Computed values

## Na3PS4 [I-43m], +4.5% uniaxial strain along [111]
HSE06@PBE results
calculated band gap: 3.26 eV
measured: unstrained Na3PS4 (P-421c): band gap 4.05 eV (powder, UV-vis diffuse reflectance)

## barium iodide [Pnma, No. 62]
r2SCAN meta-GGA results
calculated band gap: 3.85 eV

## scandium gallium aluminum nitride Sc₃Ga₂AlN₆ [P3m1, No. 156], (0001) biaxial strain, ε = -1.5%
HSE06 hybrid DFT results
calculated band gap: 3.81 eV

## ordered RuGe₀.₅Si₀.₅ [P4/mmm, No. 123]
GGA-PBE results
calculated band gap: 0.00 eV
measured: RuGe0.5Si0.5 (alloy, P213): band gap 0.2 eV (electrical transport)

## GaS, sheet
DFT-LDA results
calculated band gap: 2.34 eV

## ordered Hf₀.₅Zr₀.₅O₂ [P4̄m2, No. 115]
DFT-LDA results
calculated band gap: 4.12 eV

## La₃Ag₃Si₂Ge [P6̄, No. 174], (0001) biaxial strain, ε = -0.5%
GGA-PBEsol results
calculated band gap: 0.00 eV

## thorium dodecaboride [Fm3̄m, No. 225], (111) biaxial strain, ε = +1.2%
GGA-PBEsol results
calculated band gap: 0.00 eV

## SbGaNAs [Pmm2, No. 25]
GGA-PBE results
calculated band gap: 0.00 eV

## zinc oxide
r2SCAN meta-GGA results
calculated band gap: 1.23 eV
measured: band gap 3.3 eV (adamantine, 300 K)

## gamma-silicon nitride [Fd3̄m, No. 227], under an applied pressure of 15 GPa
GFN1-xTB (tight binding) results
calculated band gap: 4.79 eV
measured: Si3N4 (c (cubic), Fd-3m) at ambient pressure: band gap 4.8 eV

## GeSiN₂O [Cm, No. 8], uniaxial [100] strain of -1%
RPBE+D3 results
calculated band gap: 3.56 eV